Calculated properties

| Crystal | Symmetry | Case | Functional | Remark | Mean atomic volume [Å3/atom] | expt. |
|---|---|---|---|---|---|---|
| Mg2HgZnS4 | Cm, monoclinic | - | PBEsol | - | 20.6 | - |
| hexagonal-diamond Ge | P63/mmc, hexagonal | under an applied pressure of 4.5 GPa | Tersoff (force field) | - | 21.5 | Ge (Fd-3m) at ambient pressure: volume 22.63 Å³/atom (diffraction) |
| TaMoS3Se | P3m1, trigonal | +2% strain applied along the [1-100] axis | rev-vdW-DF2 | - | 19.5 | - |
| Li3LaBi2 | P-3m1 | - | RPBE | - | 25.5 | volume 24.06 Å³/atom (200 K, diffraction) |
| CdIn2SnO6 | P-6m2, hexagonal | - | PBEsol | - | 13.8 | - |
| ThRu2Ge2 | I4/mmm, tetragonal | -0.8% strain applied along the [110] axis | PET-OMat-S (machine-learned potential) | - | 18.4 | - |
| GaSb | P4/mmm, tetragonal | - | PBEsol | - | 24.8 | - |
| La2Pt2O7 | Fd-3m, cubic | - | PBEsol | - | 13.1 | - |
| Al5In3P2As2Sb4 | Cm, monoclinic | - | PET-OMAD-S (machine-learned potential) | - | 26.9 | - |
| FeTe2 | P63/mmc | - | LDA | - | 23.1 | FeTe2 (Pnnm): volume 21.44 Å³/atom (diffraction) |
| InGaO3 | R-3, rhombohedral | - | PBE | - | 11.6 | InGaO3 (P63/mmc): volume 11.42 Å³/atom (diffraction) |
| PtHgO2 | P21/c, monoclinic | +1% strain applied along the [010] axis | SevenNet-0 (machine-learned potential) | doubtful: it relaxed to a cell whose proportions differ from the given one's by over 8% | 15.6 | - |
| Ge2SeTe | P3m1, trigonal | +1.5% strain applied along the [11-20] axis | PBEsol | - | 24.0 | - |
| InTe | C2/m, monoclinic | - | vdW-DF-cx | - | 31.2 | InTe (Fm-3m): volume 29.22 Å³/atom (diffraction) |
| CoFe | Pm-3m, cubic | +2% strain applied along the [111] axis | LDA | - | 10.7 | unstrained CoFe (Pm-3m): volume 11.66 Å³/atom (diffraction) |
| fcc Rh | - | - | LDA | - | 13.2 | volume 13.75 Å³/atom (diffraction) |
| In4GaP2As3 | Imm2, orthorhombic | +3% equibiaxial strain in (100) | PBEsol | - | 27.6 | - |
| ZrTiSe4 | P-4m2, tetragonal | - | PET-OMAD-S (machine-learned potential) | - | 22.0 | ZrTiSe4 (P2/m): volume 23.13 Å³/atom (diffraction) |
| Cs2AgBiIBr5 | I4mm, tetragonal | under an applied pressure of 6 GPa | PBEsol | - | 31.1 | - |
| FeB | Cmcm, orthorhombic | - | PBE | - | 8.0 | FeB (Pnma): volume 8.23 Å³/atom (300 K, diffraction) |
| Al2Mo | Fm-3m | - | EAM (force field) | - | 21.2 | - |
| VCuCl2F | C2/m, monoclinic | under an applied pressure of 6 GPa | PBEsol | doubtful: it relaxed to a cell whose proportions differ from the given one's by over 8% | 15.4 | - |
| TiMoC | P3m1, trigonal | +2.4% equibiaxial strain in (10-10) | rev-vdW-DF2 | doubtful: the cells may differ in a second way, such as a distortion that only some of them made, so their differences needn't come from the stated change | 12.8 | - |
| Nb3W3Zn4 | Amm2, orthorhombic | -3.6% equibiaxial strain in (010) | PET-OMat-S (machine-learned potential) | - | 15.2 | - |
| CsCl-type AuCd | - | - | PBEsol | - | 18.3 | volume 18.30 Å³/atom (diffraction) |
| YVCoAg | Amm2, orthorhombic | - | PBE | - | 19.4 | - |
| Sn | P63/mmc, hexagonal | - | PET-MAD-S 1.6 (machine-learned potential) | - | 35.6 | Sn (I41/amd): volume 27.05 Å³/atom (diffraction) |
| Mg2CdZn2Te5 | Imm2, orthorhombic | - | PBEsol | - | 31.3 | - |
| AuBiCl4 | Cmmm, orthorhombic | under an applied pressure of 3 GPa | revPBE+D3(BJ) | - | 26.3 | - |
| Ti4NbN5 | Immm, orthorhombic | - | PBEsol | - | 9.6 | - |
| In4NP2As | Amm2, orthorhombic | under an applied pressure of 8 GPa | PET-OMAD-S (machine-learned potential) | - | 21.3 | - |
| Fe5CoPtCu | P4/mmm | - | PBEsol | - | 11.7 | - |